When K2BiSbO6 (R3) is calculated with DFT (PBE), the volume is 17.0 Å³ per atom.

In the lab, PtBi2 (Pa-3) shows a volume of 25.08 Å³/atom (diffraction). We ran DFT (PBE) on platinum dibismuthide (PtBi2) (I4/mmm) and found that its volume is 26.1 Å³ per atom.

We ran DFT (PBE) on Ti3Ni3GeSi2 (P-6) and found that its volume is 13.5 Å³ per atom.

We ran DFT (PBEsol) on ordered Hf0.5Zr0.5SiO4 (I-4m2) and found that its volume is 10.9 Å³ per atom.

When ordered Hf0.75Zr0.25Ge0.5Si1.5 (C2) is calculated with DFT (PBEsol), the volume is 16.3 Å³ per atom.

When ordered Mg0.5Cd0.5S0.5Te0.5 (P3m1) is calculated with DFT (PBEsol), the volume is 28.5 Å³ per atom.

When K2Ag4S3 (C2/m) is measured, the volume is 22.82 Å³/atom (diffraction). When K2Ag4S3 (C2/m) is calculated with PET-OMAD-S (machine-learned potential), the volume is 22.0 Å³ per atom.

As measured, Cu2O (Pn-3m) has a volume of 12.97 Å³/atom (diffraction). We ran MACE-MPA-0 (machine-learned potential) on cuprous oxide (Cu2O) (Pn-3m) and found that its volume is 13.2 Å³ per atom.

When AgAl5 (C2/m) is calculated with MACE-MPA-0 (machine-learned potential), the volume is 16.6 Å³ per atom.

When SnZnSe2 (R3m) is calculated with DFT-LDA, the volume is 25.3 Å³ per atom.

We ran PBE+D3(BJ) on MoSeTe (P3m1) and found that its volume is 21.7 Å³ per atom.

When BeZrB (P-6m2) is calculated with r2SCAN meta-GGA, the volume is 11.8 Å³ per atom.